Simulation summary

ordered BeZnTe0.5Se1.5 (space group #6), +2% (100) biaxial strain, out-of-plane dimension fixed by PBEsol => theoretical Eg^dir 1.317 eV
CdPbSeTe (space group #156), keeping the CdSnSeTe lattice by HISS => theoretical Eg^dir 0.255 eV
ordered GeS0.5Se1.5 (space group #8), under biaxial strain of -3.6% in the (001) plane by GW (G0W0 from r2SCAN) => theoretical Eg^dir 2.588 eV
ordered Cs0.5K0.5F (space group #166) by HSE06 => theoretical Eg^dir 7.694 eV
Hf2SnS2Se4 (space group P3m1), +2% uniaxial strain along [11-20], other dimensions held by DD-r2SCANH+SOC => theoretical Eg^dir 2.126 eV
15R-ZnS (space group R3m) by HSE06 (remark: doubtful: a label or description may not fit the structure that was computed) => theoretical Eg^dir 3.429 eV [measured: ZnS (zinc blende, F-43m): band gap 3.7 eV]
Li2InYSe4 (space group P2/m) by HSE06 => theoretical Eg^dir 1.675 eV
I6MgRbSb (space group #149) by RS-DDH => theoretical Eg^dir 3.821 eV
ordered Sc0.5In0.25Al0.25N (space group #10), uniaxially strained by +3.6% along [100] by HSE06 => theoretical Eg^dir 2.704 eV
M'-YTaO4 (space group P2/c), -1% biaxial strain in the (100) plane by TASK => theoretical Eg^dir 5.534 eV [measured: unstrained YTaO4 (C2/c): optical gap 5.0 eV (single crystal, absorption edge from Tauc plots of polarized transmittance)]
CsSe2Y (space group #164) by vdW-DF2 => theoretical Eg^dir 1.930 eV
LiO2 (space group #14) by HSE06 => theoretical Eg^dir 2.093 eV
Ga2In2LuN5 (space group #44) by B1WC => theoretical Eg^dir 1.734 eV
α-quartz SiO2 (space group P3221), at 1.5 GPa by WC => theoretical Eg^dir 6.352 eV [measured: SiO2 (P42/mnm) at ambient pressure: optical gap 8.75 eV (single crystal, 290 K, optical absorption threshold)]
Ge2HfO8Si (space group #65), keeping the HfTiGe2O8 lattice by HSE06 => theoretical Eg^dir 3.575 eV
AlInN3Sc (space group #156), under biaxial strain of -1% in the (0001) plane by GW (G0W0 from r2SCAN) => theoretical Eg^dir 3.529 eV